Simulation summary

Calculations on C10H9NO2 (P21) (at 1 GPa) with HSE06+D3(BJ) yield a theoretical band gap Eg of 3.8 eV.
Calculations on orthorhombic Co₆AgRu₂Al₆ (Fmmm, No. 69) with r2SCAN yield a density of electronic states g(E) within roughly 0.4 eV on either side of the Fermi level of 0.574 states/eV per atom, a spin polarization near EF of -49.81 % and a largest atomic spin magnetic moment of 1.619 μB.
With MS0, we obtain for tetragonal Au₂CuSb (P4/mmm, No. 123) (same cell size and shape as Au₂CuBi) (remark: doubtful) a density of electronic states g(E) within roughly 0.2 eV on either side of the Fermi level of 0.301 states/eV per atom.
Calculations on cubic carbon bisulfide (CS₂) (Pa3̄, No. 205) ((001) plane strained biaxially by -0.8%) with SOGGA11-X yield a theoretical band gap Eg of 6.1 eV.
With OFR2, we obtain for TaSn2 (Fddd) a density of electronic states g(E) within roughly 0.4 eV on either side of the Fermi level of 0.504 states/eV per atom.
Calculations on orthorhombic V₅AuC₂ (Immm, No. 71) with PBEsol yield a formation enthalpy of -0.4 eV/atom.
With MS-PBEl, we obtain for Sr2CoPd3Zn4 (P-4m2) (remark: doubtful: it includes the strain energy of another functional's geometry) a formation enthalpy of -0.3 eV/atom.
With SG4, we obtain for hexagonal Hf₃Sc₃CoSb₂ (P6̄2m, No. 189) a theoretical band gap Eg of 0.0 eV.
Calculations on trigonal CoAs₂O₆ (P3̄1m, No. 162) with r2SCAN yield a compression modulus of 173 GPa.
With HSE06, we obtain for Ca2LaIn9 (P4/mmm) a theoretical band gap Eg of 0.0 eV.
With PBEsol, we obtain for tetragonal Na₂TlPO₄ (I4̄2m, No. 121) (remark: doubtful) an orientationally averaged effective hole mass (harmonic average) of 0.861 m0.
With PBEsol, we obtain for tetragonal VMn₂Ge (P4/mmm, No. 123) ((100) plane strained biaxially by -2.4%) a V/N of 11 Å³/atom.
Calculations on hexagonal LiVTe₂ (P6̄m2, No. 187) with r2SCAN yield a theoretical band gap Eg of 0.0 eV.
Experiment gives unstrained Nb2O5 (C2/c) a volume of 11.91 Å³/atom (diffraction). Calculations on orthorhombic diniobium pentoxide (Nb₂O₅) (Pmma, No. 51) ((001) plane strained biaxially by -2%) with r2SCAN yield a V/N of 12 Å³/atom.
With HSEsol, we obtain for trigonal BaZnBiH (P3m1, No. 156) (same cell size and shape as SrZnBiH) a theoretical band gap Eg of 1.3 eV.
With PBEsol, we obtain for tetragonal Ca₅Se₄Te (I4/m, No. 87) a theoretical min. direct gap of 2.279 eV.
Calculations on In3AlNAs3 (P3m1) (-1.2% biaxial strain in the (0001) plane) with r²SCANh yield a theoretical min. direct gap of 0.251 eV.
Calculations on rhombohedral chromic sulfide (Cr₂S₃) (R3̄c, No. 167) with r2SCAN yield a net magnetization of 0.0 μ_B/atom.
Calculations on C6H4BrNO (P21) with optPBE-vdW yield a theoretical min. direct gap of 0.691 eV.
Calculations on orthorhombic Ag₂HgSnS₂Te₂ (Fmm2, No. 42) with PET-MAD-S 1.6 (machine-learned potential) yield a shear modulus (VRH average) of 12.30 GPa, a Young's modulus E in the Hill approximation of 33.82 GPa, a Hill-averaged Poisson ratio of 0.375, a polycrystalline longitudinal elastic wave velocity vl of 3.180 km s⁻¹, a S-wave velocity of the polycrystalline material of 1.421 km s⁻¹ and a Debye temperature from elastic wave velocities of 155.1 K.
With MS1, we obtain for monoclinic Ir₂As₅O₁₂ (C2/m, No. 12) a net magnetization of 0.0 μ_B/atom.
With PBEsol+DMFT, we obtain for InCoSb (F-43m) a long-time d-shell moment in the paramagnet (maximum over sites) of 0.176 μB, a largest instantaneous d-shell magnetic moment of 1.348 μB and a quasi-particle mass in units of the bare band mass of 1.331.
Calculations on tetragonal Sr₄ZnCdPb₄O₂S₁₂ (P4̄, No. 81) with MACE-MPA-0 (machine-learned potential) (remark: without LO-TO splitting) yield a highest Γ-point phonon frequency of 479 cm-1.
With PBEsol, we obtain for triclinic Sc₂Al₃SiGe (P1̄, No. 2) (P1̄ ordered phase, 100% dissimilar pairs) a V/N of 17 Å³/atom.
Calculations on trigonal V₆O (P3̄1m, No. 162) with TM yield a V/N of 12 Å³/atom.
Calculations on triclinic C₁₂H₁₂Cl₄N₂Pd (P1̄, No. 2) with rVV10 (remark: doubtful) yield an orientationally averaged effective hole mass (harmonic average) of 2.318 m0.
Calculations on triclinic Ba₂SrCaSe₃S (P1, No. 1) with TPSSh (remark: doubtful: it includes the strain energy of another functional's geometry) yield a configurational energy (Pm ordering taken as zero) of 2.385 meV per atom.
Calculations on rhombohedral Sc₂Y₂GaN₅ (R3̄m, No. 166) with PBEsol yield a lowest q = 0 optical phonon frequency ν_opt (minus sign if imaginary) of 78.19 cm-1.
With PBEsol, we obtain for trigonal KAg₃CdC₆N₆ (P312, No. 149) ((0001) plane strained biaxially by +1.5%) an effective mass of electrons of 0.53 m0.
Calculations on Hf4TiCr (Amm2) with r2SCAN yield a V/N of 20 Å³/atom.
With B3PW91, we obtain for NaHgF3 (R3c) a V/N of 15 Å³/atom.
With SevenNet-l3i5 (machine-learned potential), we obtain for tetragonal CrPt₇ (I4/mmm, No. 139) (uniaxially strained by +1.5% along [001]) a strain energy of 1.476 meV per atom and a longitudinal stress in uniaxial tension (+) or compression (−) of 2.084 GPa.